Computed values

AuHgPbAs2 in Cm; GGA-PBEsol; V/N 23.6 A^3/atom
tetragonal ordered Sr0.5Ba0.5HfO3 in P4/mmm, tetragonal; vdW-DF-cx (remark: doubtful); hole effective mass mh* harmonically averaged over directions 1.216 m_e
rhombohedral ordered AlP0.5As0.5 in R3m, rhombohedral; DFT-LDA; mean clamped-ion dielectric constant 9.015
Fe3Co4Ni2Sn3 in P-3m1; GGA-PBEsol; net spin moment 1.19 μ_B/atom
hexagonal CsBa2AsBr2 in P-6m2, hexagonal, +1.5% biaxial strain parallel to (0001); GGA-PBE; lowest ω_opt(Γ) (< 0 if imaginary) 26.62 cm^-1
RuCo3Si8 in C2/m, at 20 GPa; GGA-PBE; electronic density of states near the Fermi level (within about 0.4 eV) 0.369 states/eV per atom
SiF4, sheet; DFT-LDA; E_vac − E_VBM 11.02 eV
trigonal Al3PAsSb in P3m1, trigonal; DFT-LDA; calculated smallest valence-to-conduction band gap at the same k-point 0.736 eV
orthorhombic TiVAl2 in Pmmm, orthorhombic, with the lattice vectors of TiVSi2; r²SCAN; calculated Eg 0.00 eV
monoclinic ordered MoS0.25Se1.75 in Cm, monoclinic, +1.6% biaxial strain parallel to (100); PBE+D3(BJ); longest Mo–X distance (X = first-shell neighbor) 2.548 Å; relative change in the (100) interplanar spacing -0.638 %
ilmenite-type SnMnO3, 7.5 GPa; GGA-PBEsol; largest atomic spin magnetic moment 3.940 Bohr magnetons
hexagonal boron nitride (BN) in P-6m2, hexagonal, -1% strain applied along the [11-20] axis; rev-vdW-DF2; calculated Eg 4.27 eV; vs experiment: unstrained BN (P-6m2): optical gap = 6.04 eV (deep-UV cryogenic micro-photoluminescence of the exciton)
tetragonal lanthanum scandium oxide (LaScO3) in I4/mcm, tetragonal; GGA-PBE (remark: without LO-TO splitting); top zone-centre optical mode 718 cm^-1
monoclinic TaSi5C3Ge3 in Cm, monoclinic; LAK; calculated Eg 0.00 eV
orthorhombic ordered Mg0.25Cd0.5Zn0.25Te in Pmmm, orthorhombic, 3 GPa; GGA-PBE; V/N 25.8 A^3/atom
Cd5S3Se2 in R3m, +2% biaxial strain in the (0001) plane; GGA-PBEsol; lowest ω_opt(Γ) (< 0 if imaginary) 25.95 cm^-1
GeS, sheet, +2% biaxial strain in its plane; LAK (remark: doubtful: it relaxed to a cell whose proportions differ from the given one's by over 8%; without LO-TO splitting); top zone-centre optical mode 364 cm^-1
alpha-cristobalite SiO2 in P41212; non-SCC DFTB (tight binding); energy per atom referenced to the I-42d structure 0.630 meV atom⁻¹
monoclinic Sc5AlN6 in C2/m, monoclinic, -1% biaxial strain parallel to (001); SevenNet-0 (machine-learned potential); energy difference ΔE with respect to the unstrained lattice 2.662 meV atom⁻¹; average in-plane normal stress (+ tensile, − compressive) -3.945 GPa
orthorhombic NaCd in Pmmn, orthorhombic, +2.4% strain applied along the [100] axis; r²SCAN; electronic density of states near the Fermi level (within about 0.2 eV) 0.380 states/eV per atom
rhombohedral ordered Hg0.5Zn0.5S in R3m, rhombohedral, -1.6% biaxial strain parallel to (11-20); CHGNet 0.3.0 (machine-learned potential); energy difference ΔE with respect to the unstrained lattice 1.900 meV atom⁻¹; average in-plane normal stress (+ tensile, − compressive) -0.778 GPa
monoclinic ordered HgTe0.5Se0.25S0.25 in Cm, monoclinic; r²SCAN; calculated smallest valence-to-conduction band gap at the same k-point 1.442 eV
monoclinic In2GaAsSb2 in C2/m, monoclinic, ordered C2 structure with 50% unlike-atom pairs; TPSS; electronic density of states near the Fermi level (within about 0.4 eV) 0.499 states/eV per atom
tetragonal YCrAsS in P4/nmm, tetragonal; GGA-PBEsol; electronic density of states near the Fermi level (within about 0.2 eV) 0.259 states/eV per atom; largest atomic spin magnetic moment 2.662 Bohr magnetons